Calculated properties

ordered PbSe₀.₂Te₀.₈ in #166 by DFT (r2SCAN) => calculated band gap 0.98 eV
Zn₂CuCa in #160 by DFT (r2SCAN) => calculated band gap 0.00 eV
InCu₂Ni in #123, using the NiCu₂Al cell parameters by TM => calculated band gap 0.00 eV
rutile SnO₂ by hybrid DFT (HSE06) => calculated band gap 2.84 eV; vs measured: band gap 3.5 eV (rutile)
Ti2MoSb in P4/mmm by hybrid DFT (HSE06) => calculated band gap 0.00 eV
RuYNaH₆ in #216, -1.6% equibiaxial strain in (111) by B3LYP => calculated band gap 4.39 eV
RhNbGe in #216, uniaxially strained by +0.5% along [110] by DFT-PBEsol => calculated band gap 0.63 eV
InAgPdNi in #47 by rMS-RPBEl => calculated band gap 0.00 eV
AgP3O6 in P2/m by DD-RSH-CAM => calculated band gap 3.19 eV
Cd2Zn3S3Te2 in R3m by r2SCAN0 => calculated band gap 1.51 eV
wurtzite BAs, uniaxially strained by -4.5% along [0001] by CAM-B3LYP => calculated band gap 4.36 eV; vs measured: unstrained BAs (zincblende, F-43m): band gap 1.83 eV (single crystal, UV-Vis transmission)
MgPb2HgTe4 in Pm, on the lattice of MgCd2HgTe4 by BLYP => calculated band gap 0.00 eV
SnO in #186 by rVV10 => calculated band gap 0.89 eV; vs measured: SnO (P4/nmm): band gap 0.7 eV (indirect, approximate)
Y₂GaScN₄ in #65 by HLE17 => calculated band gap 1.13 eV
NaIn2SbTe2 in I-4m2 by hybrid DFT (HSE06) => calculated band gap 0.99 eV
SnZnCu₂S₄ in #31 by hybrid DFT (HSE06) => calculated band gap 1.28 eV